DFT results

| compound | space group | system | functional | result | experiment |
|---|---|---|---|---|---|
| Bi2Ni7S6 | P1 | - | a learned potential, which relaxed it where DFT didn't | volume of the structure optimised with an ML potential alone 16.43 Å³/atom; ΔEf (MLIP-only relaxation) -0.333 eV/atom; ML-predicted energy above hull at the ML-relaxed geometry 74 meV atom⁻¹ | - |
| MgPd₂Sn₂ | P-3m1 | - | r2SCAN | formation energy from the elements -0.54 eV/atom | - |
| HfGeTe | P4/nmm | - | r2SCAN | formation energy from the elements -0.76 eV/atom | - |
| CsSb₂ClF₆ | Cm | - | r²SCAN+rVV10 | theoretical density 4.50 g cm⁻³; E_coh 3.80 eV/atom | - |
| ZrSiSe | P4/nmm | - | r2SCAN | volume per atom 18.9 Å³/atom | volume = 18.30 Å³/atom (diffraction) |
| Cu₂ZnSiS₄ | Pmn2₁ | - | a switching path (energies and Berry phases in r²SCAN) | intrinsic coercive electric field Ec 57.8 MV/cm | - |
| ordered Ta₁.₅Nb₁.₅Te₄ | P-6 | - | r²SCAN+rVV10 | total magnetic moment per atom 0.00 Bohr magnetons per atom | - |
| Sc₃ZrSb₂ | I4/mmm | - | PBEsol | volume per atom 22.3 Å³/atom | - |
| BaPdH2 | P4/mmm | - | r2SCAN | formation energy from the elements -0.55 eV/atom | - |
| MoZn₉ | R-3m | - | PBEsol | volume per atom 14.6 Å³/atom | - |
| 2H delafossite CuAlO₂ | - | temperature: 300, grain: 20 | r2SCAN | κL (avg., isotopically pure, 300 K, r2SCAN-BTE) 64.85 W/(m·K); average relative linewidth ⟨Γ/ω⟩ at room temperature from the r2SCAN phonon Boltzmann equation 1.4 %; off-diagonal share of the lattice thermal conductivity at room temperature from r2SCAN Boltzmann transport 0.0 %; four-phonon scattering fraction for heat-carrying modes at room temperature from the Boltzmann transport equation with r2SCAN 7 % | - |
| LiPtO2 | Pmmm | - | r2SCAN | volume per atom 11.2 Å³/atom | - |